At the PBE level, tetragonal Na₄NpO₅ [#87] shows an E_form of -2.21 eV/atom. In the lab, it shows a formation enthalpy of -2300 kJ/mol (298.15 K, solution calorimetry). According to HSE06+D3, monoclinic NaBiO₂ [#6] has a calculated direct gap Eg^dir of 0.64 eV, a calculated band gap with SOC of 0.53 eV, a density ρ of 7.52 g/cm3 and a decomposition energy (negative if stable) of 78 meV per atom. At the r2SCAN+rVV10 level, orthorhombic CsMn₂AsS [#65] shows a maximum local magnetic moment of 3.92 Bohr magnetons, a magnetic polarization J of 0.00 T and an energy by which FM order is favored over the best competing order of -474 meV per magnetic atom. At the AFQMC on cohesion (against r2SCAN+rVV10) level, CsAgO [Cmcm] shows a cohesive energy correction ΔE_coh from AFQMC of -0.18 eV/atom. At the r2SCAN+rVV10 level, hexagonal Ta₄C₂PS₂ [#194] shows an E_form of -1.00 eV/atom. According to r2SCAN, tetragonal neodymium oxide [#127] has a density ρ of 7.74 g/cm3 and a decomposition energy (negative if stable) of 329 meV per atom. Measurements on Nd2O3 (hexagonal, P-3m1) find a density of 7.24 g/cm³ (298 K). At the r2SCAN+rVV10 level, Cs2AgCrI6 [P-3m1] shows a maximum local magnetic moment of 3.12 Bohr magnetons, a magnetic polarization J of 0.00 T and an energy by which FM order is favored over the best competing order of -6 meV per magnetic atom. According to r2SCAN, orthorhombic manganese carbodiimide [#58] has an average volume per atom of 10.9 Å^3/atom.